We ran PBEsol on rhombohedral AlGaNP (R3m, rhombohedral) (remark: without LO-TO splitting) and found that its highest Γ-point phonon frequency is 540 cm-1.

When hexagonal SiGe (P$\bar{6}$m2, hexagonal) (ε_[11$\bar{2}$0] = +1%, uniaxial) is calculated with Tersoff (force field) (remark: without LO-TO splitting), the highest Γ-point phonon frequency is 501 cm-1. In the lab, Si0.5Ge0.5 (diamond-type random alloy, Fd-3m) shows a highest zone-centre phonon of 490 cm⁻¹ (film, 300 K, Raman scattering).

We ran MACE-MPA-0 (machine-learned potential) on Pb2HfTiO6 (Pmm2) (remark: without LO-TO splitting) and found that its highest Γ-point phonon frequency is 690 cm-1.

We ran PET-OMat-S (machine-learned potential) on orthorhombic Al$_{3}$Ru$_{2}$W$_{3}$ (Pmm2, orthorhombic) (remark: without LO-TO splitting) and found that its highest Γ-point phonon frequency is 370 cm-1.

We ran PBEsol on matlockite (PbFCl) (P4/nmm) (remark: without LO-TO splitting) and found that its highest Γ-point phonon frequency is 286 cm-1.

We ran optB88-vdW on WMoTe4 (P-6m2) (+1.5% biaxial strain in the (0001) plane) (remark: without LO-TO splitting) and found that its highest Γ-point phonon frequency is 268 cm-1.

We ran EAM (force field) on hexagonal close-packed Pt ((0001) plane strained biaxially by +4.5%, remaining dimensions unchanged) (remark: without LO-TO splitting) and found that its highest Γ-point phonon frequency is 106 cm-1.

When hexagonal Cd$_{2}$SSe (P$\bar{6}$m2, hexagonal) (ε$_{biax}$ = +1.2% in the (0001) plane) is calculated with SevenNet-0 (machine-learned potential) (remark: without LO-TO splitting), the highest Γ-point phonon frequency is 209 cm-1.

When TaNbC2 (R-3m) is calculated with MACE-MPA-0 (machine-learned potential) (remark: without LO-TO splitting), the highest Γ-point phonon frequency is 675 cm-1.

We ran SevenNet-0 (machine-learned potential) on orthorhombic Cu$_{3}$InO$_{2}$ (Pmma, orthorhombic) (remark: without LO-TO splitting) and found that its highest Γ-point phonon frequency is 648 cm-1.

We ran MACE-MPA-0 (machine-learned potential) on monoclinic AlGaSc$_{2}$O$_{6}$ (Cm, monoclinic) (remark: without LO-TO splitting) and found that its highest Γ-point phonon frequency is 743 cm-1.

We ran PBEsol on cubic Pd$_{2}$Si (Fm$\bar{3}$m, cubic) (remark: without LO-TO splitting) and found that its highest Γ-point phonon frequency is 328 cm-1.

When orthorhombic TaSi (Cmmm, orthorhombic) is calculated with PBEsol (remark: without LO-TO splitting), the highest Γ-point phonon frequency is 398 cm-1.

We ran MACE-MPA-0 (machine-learned potential) on CaF2-type NiSi$_{2}$ (ε_[001] = -2.4%, uniaxial) (remark: without LO-TO splitting) and found that its highest Γ-point phonon frequency is 293 cm-1.

We ran PBEsol on cubic PtGe (F$\bar{4}$3m, cubic) (remark: without LO-TO splitting) and found that its highest Γ-point phonon frequency is 235 cm-1.

When tetragonal PbCdAs$_{2}$ (P$\bar{4}$m2, tetragonal) (pressurized to 4 GPa) is calculated with PBE (remark: without LO-TO splitting), the highest Γ-point phonon frequency is 211 cm-1.